## orthorhombic Li3AuO2 (Ibam, orthorhombic)
DD-r2SCANH with spin-orbit coupling results
calculated energy gap: 2.31 eV

## orthorhombic Li7Zn2Si (Imma, orthorhombic), no spin
r²SCAN results
ΔHf: -0.11 eV atom⁻¹

## KLi2NbO4 (P63cm)
r2SCANh results
calculated smallest direct band-gap energy Eg,dir: 5.88 eV
crystallographic density Dx: 3.02 g/cm^3
E_compound − E_competing phases: 58 meV atom⁻¹

## tetragonal ZrCrGe (P4/nmm, tetragonal)
r²SCAN results
net magnetic moment μ: 0.00 μB/atom

## monoclinic Cu3Hg2S2Cl3 (C2/m, monoclinic)
r2SCAN+rVV10 results
ΔHf: -0.52 eV atom⁻¹

## cubic LiCu3ZrSe4 (P-43m, cubic)
r²SCAN results
ΔHf: -0.83 eV atom⁻¹

## mixed-valence perovskite CsAuBr3, compare: elements
GGA-PBEsol results
V0 (PBEsol): 32.97 Å^3/atom
E_form at the PBEsol level: -0.893 eV atom⁻¹

## rhombohedral Sc2(SO4)3 (R32, rhombohedral)
GGA-PBE results
cell volume per atom: 15.4 Å^3/atom
expt.: Sc2(SO4)3 (R-3c): volume 14.46 Å³/atom (diffraction)

## monoclinic BaRuOsO6 (P2/m, monoclinic)
r²SCAN results
net magnetic moment μ: 0.44 μB/atom

## monoclinic LiCoAsO4 (C2, monoclinic)
r2SCAN+U results
remark: the magnetic order is undecided
maximum local magnetic moment: 2.60 μB
saturation magnetization: 0.13 T
min(E_non-FM) − EFM: -1 meV per magnetic atom

## Na2RuTaO6 (P21/m)
r²SCAN results
maximum local magnetic moment: 1.40 μB
saturation magnetization: 0.00 T
min(E_non-FM) − EFM: -167 meV per magnetic atom

## hexagonal LiCaNi3In (P6_3mc, hexagonal)
GGA-PBE results
cell volume per atom: 16.4 Å^3/atom

## cubic K(AsF6)Kr2 (Fm-3m, cubic)
r²SCAN results
cell volume per atom: 19.6 Å^3/atom

## Li6OF4 (C2/m)
r²SCAN results
net magnetic moment μ: 0.00 μB/atom

## monoclinic Rb2HfO3 (C2/m, monoclinic)
HSE06 results
calculated smallest direct band-gap energy Eg,dir: 5.06 eV

## orthorhombic ThPdSn (Pnma, orthorhombic), no spin
r²SCAN results
ΔHf: -0.86 eV atom⁻¹

## tetragonal LiSbF4 (I4_1/a, tetragonal)
r2SCAN+rVV10 results
crystallographic density Dx: 4.63 g/cm^3
E_compound − E_competing phases: 91 meV atom⁻¹
cohesive energy per atom: 3.99 eV atom⁻¹

## FeCl2·2H2O (Immm)
HSE06+D3 results
calculated energy gap: 4.03 eV

## α′-Ga2S3 (Cc, monoclinic)
r²SCAN results
calculated energy gap: 2.33 eV
expt.: band gap 2.8 eV

## LaNbN2I2 (I4mm)
r2SCAN+rVV10 results
net magnetic moment μ: 0.00 μB/atom

## tetragonal ZnP2O6 (I4_122, tetragonal)
GGA-PBE results
net magnetic moment μ: 0.00 μB/atom

## cubic LaTa2 (Fd-3m, cubic)
GGA-PBE results
cell volume per atom: 23.2 Å^3/atom

## orthorhombic KMnF2 (Pmmm, orthorhombic)
r2SCAN+U results
crystallographic density Dx: 3.22 g/cm^3
E_compound − E_competing phases: 285 meV atom⁻¹

## monoclinic La3RuO4N2 (Pc, monoclinic)
r²SCAN results
net magnetic moment μ: 0.00 μB/atom

## orthorhombic Os3As2P4 (Pnnm, orthorhombic)
HSE06 results
calculated smallest direct band-gap energy Eg,dir: 1.26 eV
calculated electronic band gap Eg with SOC included: 1.21 eV

## orthorhombic MoGeSb (Pmmn, orthorhombic)
r²SCAN results
cell volume per atom: 18.3 Å^3/atom

## K3LiSiO4 (C2)
GGA-PBE results
net magnetic moment μ: 0.00 μB/atom

## rhombohedral TbScO3 (R-3, rhombohedral)
r²SCAN results
remark: 4f moments left out
net magnetic moment μ: 0.00 μB/atom

## monoclinic Cu2Fe3F10 (C2/m, monoclinic)
r2SCAN+U results
maximum local magnetic moment: 3.51 μB
saturation magnetization: 0.00 T
min(E_non-FM) − EFM: -7.4 meV per magnetic atom

## tetragonal Sc2Au2InBi (I-42d, tetragonal)
GGA-PBE results
cell volume per atom: 24.0 Å^3/atom

## monoclinic VMn2B3 (C2/c, monoclinic)
r²SCAN results
crystallographic density Dx: 6.17 g/cm^3
E_compound − E_competing phases: 62 meV atom⁻¹
cohesive energy per atom: 5.51 eV atom⁻¹
DOS at EF: 0.40 per eV per atom

## orthorhombic Ti3AsH (Cmcm, orthorhombic)
PBEsol+DMFT at 600 K with a fixed double counting, paramagnetic results
paramagnetic DMFT band gap: 0.0 eV
DMFT mass enhancement: 1.2
DMFT Sommerfeld coefficient per mole of formula units: 8.5 mJ/(mol K²)
largest equal-time local moment along one axis in DMFT: 1.66 μB
largest long-time local moment (z component, paramagnetic DMFT): 0.2 μB